r²SCAN predicts that GeSi3 (space group Cmcm) (+3% uniaxial strain along [001]) has a longest Ge bond length in the first coordination shell of 2.421 angstrom and an average lateral strain of -0.588 %.

GGA-PBE predicts that Cs₂PbSnI₆ (space group Pmc2₁) (remark: doubtful: it includes the strain energy of another functional's geometry) has a ΔHf of -1.09 eV/atom.

GGA-PBEsol gives RuSi₂ (space group Fm-3m) (with the lattice vectors of NiSi₂) (remark: without LO-TO splitting) a top zone-centre optical mode of 368 cm-1.

r²SCAN gives CeGa₃B₃ (space group R3m) a net magnetization of 0.20 μB per atom.

MACE-MPA-0 (machine-learned potential) predicts that fcc hafnium metal has an atomic volume of 22.2 A^3/atom. When Hf (P63/mmc) is measured, the volume is 22.35 Å³/atom (diffraction).

GLLB-SC gives AlB₇N₈ (space group Cm) (P = 4 GPa) a calculated bandgap energy of 3.55 eV.

GGA-PBEsol gives ordered Hf₀.₂₅Zr₀.₂₅Ti₀.₅Si (space group Pm) (uniaxially strained by -1.5% along [010]) a longest Si bond length in the first coordination shell of 2.866 angstrom and an average lateral strain of 0.461 %.

PET-MAD-S 1.6 (machine-learned potential) predicts that LiAgCl₂ (space group R-3m) (uniaxially strained by -1% along [0001]) has an atomic volume of 19.3 A^3/atom.

PET-OMat-S (machine-learned potential) gives Ag₅Al₃ (space group C2) an atomic volume of 16.9 A^3/atom.

GGA-PBE predicts that rutile-type zirconium(IV) oxide (space group P4₂/mnm) ((001) plane strained biaxially by +1.2%) has a lowest optical-branch frequency at the BZ center (negative for an imaginary mode) of 116.3 cm-1.

MACE-MPA-0 (machine-learned potential) predicts that ordered Sn₀.₅Si₀.₅O₂ (space group I4₁md) ((001) plane strained biaxially by -2.4%) has an atomic volume of 10.0 A^3/atom.

PET-OMAD-S (machine-learned potential) predicts that ScTaB₄ (space group Pmmm) ((001) plane strained biaxially by -1%) has an atomic volume of 9.1 A^3/atom.

GGA-PBEsol predicts that FeCo₂ (space group C2/m) (uniaxially strained by -1.5% along [001]) has a length of lattice vector a of 10.93 angstrom, a cell parameter along the b axis of 2.463 angstrom, a c-axis lattice parameter of 4.853 angstrom, a density of 9.067 g/cm3, an average distance from each atom to its closest neighbor of 2.402 angstrom and a shortest Co–neighbor distance in the first coordination shell of 2.372 angstrom.

DFT-LDA gives Cd2SSe (space group P4/mmm) a length of lattice vector a of 3.867 angstrom, a c-axis lattice parameter of 5.479 angstrom, a density of 6.809 g/cm3 and an average distance from each atom to its closest neighbor of 2.734 angstrom.

r²SCAN gives NbW2Mo (space group Pmmm) an atomic volume of 16.3 A^3/atom.

GGA-PBEsol gives Ti₃IrSi₄ (space group Pm) (uniaxially strained by -0.75% along [100]) a calculated bandgap energy of 0.00 eV.

SevenNet-0 (machine-learned potential) predicts that MnAgAl₄ (space group I4/mmm) has an isotropic shear modulus μ (Hill approximation) of 32.72 GPa and an E_Hill of 89.90 GPa.

GGA-PBE gives rutile iron difluoride a maximum site-projected spin moment of 3.313 μB. In experiments on it, the ordered moment is 3.93 μB (rutile, single crystal, for Fe, high-energy nonresonant magnetic x-ray diffraction).

r²SCAN predicts that NbWGeSi₃ (space group Cm) has an atomic volume of 14.4 A^3/atom.

SevenNet-l3i5 (machine-learned potential) predicts that NiGa₂S₂Se₂ (space group C2) has a ΔHf of -0.49 eV/atom.

Stillinger-Weber (force field) predicts that ordered Cd₀.₂₅Hg₀.₂₅Zn₀.₅Se (space group P3m1) has an incompressibility of 60 GPa.

PBE+D3(BJ) predicts that In₂AlN₂Sb (space group P3m1) has a ΔHf of -0.30 eV/atom.

CHGNet 0.3.0 (machine-learned potential) gives Zr₄WC₅ (space group R-3m) (uniaxially strained by -1.2% along [0001]) an energy difference ΔE with respect to the unstrained lattice of 0.970 meV/atom and an applied uniaxial stress (σ > 0 for tension) of -2.172 GPa.

DFT-LDA gives Ti₂PtZn (space group P4mm) a density of states within about 0.2 eV of the Fermi energy of 0.637 states/eV per atom and a ⟨vF⟩ of 3.157 10⁵ m/s.